Simulation summary

PBEsol predicts that B1 ZrN (under biaxial strain of +1.5% in the (110) plane) has an average volume per atom of 12.0 Å^3/atom. When unstrained ZrN (Fm-3m) is measured, the volume is 11.99 Å³/atom (diffraction).
mBJ predicts that β-HGaO2 has a theoretical minimum direct energy gap of 5.489 eV. Measurements on HGaO2 (α, Pnma) find an optical gap of 5.27 eV (direct allowed transition, sol-gel dip-coated film on quartz, UV-VIS absorption).
PBEsol gives ordered Si0.5Ge0.5 in P-3m1 a bulk modulus K of 81 GPa.
PBEsol gives C14 TiZn2 in P63/mmc (under biaxial strain of -1.5% in the (0001) plane) a N(E) within ~0.4 eV of EF of 1.083 states/eV per atom, an E_strain of 6.077 meV per atom and a mean in-plane normal stress in the tension-positive convention of -4.244 GPa.
PBE+D3(BJ) predicts that Mo3VS4Se4 in P3m1 (under biaxial strain of +1% in the (0001) plane) has a magnetization M of 0.07 μB per atom.
PET-MAD-S 1.6 (machine-learned potential) predicts that WMoO6 in P21/m has an average volume per atom of 14.1 Å^3/atom.
PBE gives PrOBr in P4/nmm (remark: doubtful: the run may have ended in a false, metastable or unconverged electronic or spin state) a magnetization M of 0.67 μB per atom.
PET-MAD-S 1.6 (machine-learned potential) gives BaHfAsBi in R3m a formation energy of -0.98 eV per atom.
PBE predicts that Cs5Sr2As3 in I4/mmm (+0.75% biaxial strain in the (100) plane) has an E_strain of 0.327 meV per atom and a mean in-plane normal stress in the tension-positive convention of 0.179 GPa.
r2SCAN gives Ti4CoAlN2 in P-6m2 (+1.5% uniaxial deformation along [0001]) a N(E) within ~0.2 eV of EF of 0.747 states/eV per atom, an E_strain of 2.348 meV per atom and a uniaxial stress σ (positive in tension) of 4.344 GPa.
PBE predicts that InGaAlP3 in Cm (P = 1 GPa) (remark: doubtful) has a conduction-band effective mass of 0.13 m₀.
PET-OMAD-S (machine-learned potential) gives KAg2NbS4 in I-42m (remark: doubtful: it relaxed to a cell whose proportions differ from the given one's by over 8%) a C44 of 7.79 GPa, a Poisson's ratio νH in the Hill approximation of 0.397, a polycrystalline longitudinal elastic wave velocity vl of 3.369 km s⁻¹, a shear sound speed (polycrystalline) of 1.395 km s⁻¹ and a Debye characteristic temperature from elastic data of 163.2 K.